Simulation summary

| Compound | Space group | Case | Method | Remark | Result | measured |
|---|---|---|---|---|---|---|
| Cu4S3O | #121 | P = 7.5 GPa | DFT (PBEsol) | - | average DOS within approximately ±0.2 eV of the Fermi level 0.416 states/eV per atom | - |
| Zr4TiCu | #123 | - | DFT (r2SCAN) | - | average DOS within approximately ±0.2 eV of the Fermi level 1.167 states/eV per atom; polarization-averaged intraband plasma energy 3.687 eV; Drude ħω_p (ab-plane component) 3.986 eV; intraband plasma energy for polarisation parallel to the c axis 3.004 eV; ⟨ρλ⟩ (orientational average) 11.55 10⁻¹⁶ Ω m²; product of resistivity and electron mean free path in the ab plane 9.666 10⁻¹⁶ Ω m² | - |
| La2PtPdP2 | P-6m2 | - | SOGGA | - | average DOS within approximately ±0.2 eV of the Fermi level 0.378 states/eV per atom | - |
| FePd2Cu | #123 | +1.5% strain applied along the [001] axis | DFT (r2SCAN) | - | average DOS within approximately ±0.2 eV of the Fermi level 0.561 states/eV per atom; average electron speed at the Fermi level 5.225 10⁵ m/s; spin polarization near the Fermi level -53.68 %; largest on-site spin moment 3.352 μ_B | - |
| Y3As2Bi | #164 | (0001)-plane biaxial strain: -1.6% | hybrid DFT (HSE06) | - | average DOS within approximately ±0.2 eV of the Fermi level 0.163 states/eV per atom; elastic strain energy 4.604 meV atom⁻¹; mean biaxial stress (tension positive) -1.798 GPa | - |
| Ca2Mg3Pd2 | #12 | (001)-plane biaxial strain: +1% | DFT (PBEsol) | - | average DOS within approximately ±0.2 eV of the Fermi level 0.510 states/eV per atom; elastic strain energy 1.054 meV atom⁻¹; mean biaxial stress (tension positive) 0.713 GPa | - |
| LaAgSi | #109 | (001)-plane biaxial strain: -2.4% | hybrid DFT (HSE06) | - | average DOS within approximately ±0.2 eV of the Fermi level 0.529 states/eV per atom; elastic strain energy 13.92 meV atom⁻¹; mean biaxial stress (tension positive) -4.062 GPa | - |
| Hf3TaP | Pm-3m | - | SOGGA | - | average DOS within approximately ±0.2 eV of the Fermi level 0.675 states/eV per atom | - |
| Cu3Au-type PtNi3 | - | (110)-plane biaxial strain: -1% | SCAN | - | average DOS within approximately ±0.2 eV of the Fermi level 0.756 states/eV per atom; average electron speed at the Fermi level 3.810 10⁵ m/s; spin polarization near the Fermi level -55.74 %; largest on-site spin moment 0.961 μ_B | - |
| YNi2B2C | I4/mmm | - | DFT (LDA) | - | average DOS within approximately ±0.2 eV of the Fermi level 0.496 states/eV per atom | - |
| Zr2CO | #166 | P = 6 GPa | DFT (r2SCAN) | - | average DOS within approximately ±0.2 eV of the Fermi level 0.276 states/eV per atom; average electron speed at the Fermi level 6.854 10⁵ m/s; polarization-averaged intraband plasma energy 6.046 eV; Drude ħω_p (ab-plane component) 6.916 eV; intraband plasma energy for polarisation parallel to the c axis 3.743 eV; ⟨ρλ⟩ (orientational average) 11.75 10⁻¹⁶ Ω m² | - |
| IrAgIn2 | Pmmm | on the lattice of IrRhIn2 | hybrid DFT (HSE06) | - | average DOS within approximately ±0.2 eV of the Fermi level 0.261 states/eV per atom; average electron speed at the Fermi level 8.679 10⁵ m/s | - |
| fluorite-type lanthanum dihydride | - | (110)-plane biaxial strain: +1% | DFT (r2SCAN) | - | average DOS within approximately ±0.2 eV of the Fermi level 0.309 states/eV per atom; average electron speed at the Fermi level 5.277 10⁵ m/s; polarization-averaged intraband plasma energy 3.930 eV; ⟨ρλ⟩ (orientational average) 17.54 10⁻¹⁶ Ω m²; elastic strain energy 1.322 meV atom⁻¹; mean biaxial stress (tension positive) 1.362 GPa | LaH2 (Fm-3m): plasma energy 3.88 eV (film, ellipsometry) |
| Ti3RuPd4 | #123 | - | hybrid DFT (HSE06) | - | average DOS within approximately ±0.2 eV of the Fermi level 0.344 states/eV per atom | - |
| Lu2RuNi3 | R-3m | - | rev-vdW-DF2 | - | average DOS within approximately ±0.2 eV of the Fermi level 0.949 states/eV per atom | - |
| CuO (cupric oxide) | #216 | -2.4% strain applied along the [110] axis | DFT (r2SCAN) | - | average DOS within approximately ±0.2 eV of the Fermi level 1.148 states/eV per atom; average electron speed at the Fermi level 2.840 10⁵ m/s; elastic strain energy 0.949 meV atom⁻¹; tension-positive uniaxial stress -1.219 GPa | - |
| AuNiSn | #129 | - | DFT (r2SCAN) | - | average DOS within approximately ±0.2 eV of the Fermi level 0.582 states/eV per atom; polarization-averaged intraband plasma energy 6.005 eV; Drude ħω_p (ab-plane component) 5.906 eV; intraband plasma energy for polarisation parallel to the c axis 6.199 eV; ⟨ρλ⟩ (orientational average) 9.425 10⁻¹⁶ Ω m²; product of resistivity and electron mean free path in the ab plane 9.358 10⁻¹⁶ Ω m² | - |
| TaNbAl | #107 | - | DFT (r2SCAN) | - | average DOS within approximately ±0.2 eV of the Fermi level 0.984 states/eV per atom; average electron speed at the Fermi level 2.877 10⁵ m/s; polarization-averaged intraband plasma energy 3.840 eV; Drude ħω_p (ab-plane component) 3.929 eV; intraband plasma energy for polarisation parallel to the c axis 3.657 eV; ⟨ρλ⟩ (orientational average) 11.03 10⁻¹⁶ Ω m² | - |
| Bi2O2Te (bismuth oxytelluride) | #139 | (001)-plane biaxial strain: -1.6% | DFT (PBEsol) | - | average DOS within approximately ±0.2 eV of the Fermi level 0.067 states/eV per atom; elastic strain energy 5.656 meV atom⁻¹; mean biaxial stress (tension positive) -2.902 GPa | - |
| Ni2Ga2Sn | #164 | (0001)-plane biaxial strain: -1.5% | hybrid DFT (HSE06) | - | average DOS within approximately ±0.2 eV of the Fermi level 0.185 states/eV per atom; mean biaxial stress (tension positive) -3.596 GPa | - |
| orthorhombic copper germanium selenide | - | (010)-plane biaxial strain: -1% | r²SCAN+SOC | - | average DOS within approximately ±0.2 eV of the Fermi level 0.112 states/eV per atom | - |
| Ta2Al3In | #69 | - | optB88-vdW | - | average DOS within approximately ±0.2 eV of the Fermi level 0.598 states/eV per atom | - |
| L12 TiCo3 | - | (111)-plane biaxial strain: -3.6% | DFT (r2SCAN) | doubtful | average DOS within approximately ±0.2 eV of the Fermi level 0.796 states/eV per atom; average electron speed at the Fermi level 2.935 10⁵ m/s; spin polarization near the Fermi level -91.29 %; largest on-site spin moment 1.238 μ_B; elastic strain energy 46.00 meV atom⁻¹; mean biaxial stress (tension positive) -19.10 GPa | - |
| WPt2Cu | P4/mmm | -1.5% biaxial strain in the (100) plane | hybrid DFT (HSE06) | - | average DOS within approximately ±0.2 eV of the Fermi level 0.287 states/eV per atom; average electron speed at the Fermi level 7.603 10⁵ m/s; elastic strain energy 10.01 meV atom⁻¹; mean biaxial stress (tension positive) -7.524 GPa | - |
| Sc3RuCu2 | #123 | - | DFT (PBEsol) | - | average DOS within approximately ±0.2 eV of the Fermi level 0.643 states/eV per atom; G_Hill 51.89 GPa; E_VRH 134.9 GPa; C11 193.2 GPa; C12 74.37 GPa; C13 80.37 GPa | - |
| TaTiMo2 | #65 | same cell size and shape as TaWMo2 | DFT (r2SCAN) | - | average DOS within approximately ±0.2 eV of the Fermi level 1.099 states/eV per atom; average electron speed at the Fermi level 4.041 10⁵ m/s; polarization-averaged intraband plasma energy 6.614 eV; ⟨ρλ⟩ (orientational average) 6.317 10⁻¹⁶ Ω m² | - |
| La2Ru4ZnGe3 | #115 | - | hybrid DFT (HSE06) | - | average DOS within approximately ±0.2 eV of the Fermi level 0.296 states/eV per atom | - |
| YHfNi | #129 | - | DFT (LDA) | - | average DOS within approximately ±0.2 eV of the Fermi level 0.960 states/eV per atom | - |
| Ti4C2SSe | #187 | - | hybrid DFT (HSE06) | - | average DOS within approximately ±0.2 eV of the Fermi level 0.218 states/eV per atom; G_Hill 135.8 GPa; E_VRH 329.0 GPa; C11 344.5 GPa; C12 115.2 GPa; C13 102.9 GPa | - |
| Ag7Si | #225 | - | vdW-DF-cx | - | average DOS within approximately ±0.2 eV of the Fermi level 0.244 states/eV per atom | - |
| TaIr | P4/mmm | - | DFT (PBEsol) | - | average DOS within approximately ±0.2 eV of the Fermi level 0.723 states/eV per atom; average electron speed at the Fermi level 6.476 10⁵ m/s | - |
| SnSi3 | #160 | same cell size and shape as GeSi3 | DFT (r2SCAN) | - | average DOS within approximately ±0.2 eV of the Fermi level 0.086 states/eV per atom | - |